Simulation summary

formula & symmetry & case & functional & remark & result & experimental value \\
\hline
BiBr₆CsSr & #163 & - & r²SCAN & - & heat of formation -1.8 eV per atom & - \\
Fe₂Mn₅Ni₇ & #123 & ε_biax = +2.4% in the (001) plane & PBEsol & - & length of lattice vector a 2.994 Å; lattice parameter c 18.53 Å; theoretical density 7.974 g/cc; mean distance to the closest neighbouring atom 2.486 Å; shortest Fe nearest-neighbour distance 2.406 Å; maximum distance from Fe to its first-shell neighbors 2.994 Å & - \\
AsBiCs₃Na₂Rb & #156 & - & WC & doubtful: the gap is so narrow that the bands may be crossed or inverted & calculated E_gap 0.1 eV & - \\
CrSi2 & Fddd & +3.38% shear strain between [010] and [100] & TASK & - & lowest photon energy hν with α ≥ 10 μm⁻¹ 1.124 eV; reflectivity at 589 nm 50.84 %; n(589 nm) 4.850; imaginary part of the refractive index at 589 nm 2.289; n(193 nm) 2.959; imaginary part of the refractive index at 193 nm 3.265 & CrSi2 (P6222): refractive index = 2.732 (at 619.9 nm, polycrystalline film) \\
ordered CoAl₀.₅In₀.₅ & #164 & lattice parameters set to Rh₂AlIn values & PBEsol & - & magnetic moment per atom 0.2 μ_B/atom & - \\
KLiO₄S & #82 & - & PBEsol+D3(BJ) & - & cell volume per atom 15 A^3/atom & KLiO4S (P63): volume = 14.12 Å³/atom (diffraction) \\
Si₄TaZr₅ & #83 & ε_biax = +2.4% in the (001) plane & PBEsol & - & mean density of states in a window of roughly ±0.2 eV centred on EF 0.614 states/eV per atom; E_strain 15.73 meV/atom; half-trace of the in-plane stress tensor (compression negative) 5.851 GPa & - \\
ordered Hg₀.₇₅Zn₀.₂₅S₀.₅Se₀.₅ & #156 & - & MACE-MPA-0 (machine-learned potential) & - & bulk modulus K 44 GPa & - \\
Li₂ScTe₄Y & #10 & - & PBE0 & - & calculated E_gap 1.9 eV & - \\
AlBr₆Sb & #12 & - & r²SCAN+rVV10 & doubtful & direction-averaged hole mass mh (harmonic mean) 2.222 mₑ & - \\
LuO₂Rb & #166 & - & PBEsol & - & calculated minimum direct band gap 3.424 eV & - \\
ClF₆K & #166 & ε_biax = +0.8% in the (112̄0) plane & PBEsol & doubtful: two programs disagree under PBEsol & average electron effective mass 1.87 mₑ & - \\
AlCo₂Mn & #131 & - & mBEEF & doubtful: it includes the strain energy of another functional's geometry & energy relative to the ordered Fm3̄m structure 46.15 meV/atom & - \\
GeHfO3 & Pm-3m & at 3 GPa & HSE06+BSE & - & n(589 nm) with excitonic effects 2.995 & - \\
vanadium monocarbide & #194 & NiAs-type input structure & PBEsol & - & cell volume per atom 9 A^3/atom & VC (Fm-3m): volume = 9.14 Å³/atom (diffraction) \\
K2ZrTaN6 & P4/mmm & P4/mmm order with 33% unlike pairs & PET-MAD-S 1.6 (machine-learned potential) & - & cell volume per atom 15 A^3/atom & - \\
lead(II) sulfide & #38 & - & r²SCAN+rVV10 & - & lowest photon energy hν with α ≥ 10 μm⁻¹ 1.964 eV; reflectivity at 589 nm 39.26 %; n(589 nm) 4.245; imaginary part of the refractive index at 589 nm 0.667; n(193 nm) 1.204; imaginary part of the refractive index at 193 nm 1.998 & PbS (Fm-3m): refractive index = 3.9 (at 589 nm) \\
InCo5S8 & C2/m & - & PBEsol & - & theoretical density 5.314 g/cc; mean distance to the closest neighbouring atom 2.267 Å; length of lattice vector a 16.87 Å; lattice parameter b 3.322 Å; lattice parameter c 7.663 Å; angle β between the conventional lattice vectors a and c 104.3 ° & - \\
ordered AuScTe₀.₂₅Se₁.₇₅ & #6 & - & r²SCAN & - & direction-averaged hole mass mh (harmonic mean) 0.458 mₑ & - \\
C₆H₃Cl₃ & #15 & - & evGW@r²SCAN & - & calculated E_gap 7.0 eV & - \\
P₄Sn₃ & #215 & - & HSE06 & - & length of lattice vector a 5.592 Å; theoretical density 4.558 g/cc; mean distance to the closest neighbouring atom 2.535 Å; shortest Sn nearest-neighbour distance 2.535 Å; maximum distance from Sn to its first-shell neighbors 2.535 Å & - \\
SrRuFeO6 & P-31m & - & MACE-MPA-0 (machine-learned potential) & not the ground state & aggregate shear-wave velocity VS 2.159 km/s; Debye temperature ΘD from the average sound velocity 298.9 K & - \\
NiRu₃W₂ & #8 & - & HSE06 & - & mean density of states in a window of roughly ±0.2 eV centred on EF 0.707 states/eV per atom & - \\
Pb₂SSnTe₂ & #12 & Immm ordering & HSE06 & - & calculated E_gap 0.7 eV & - \\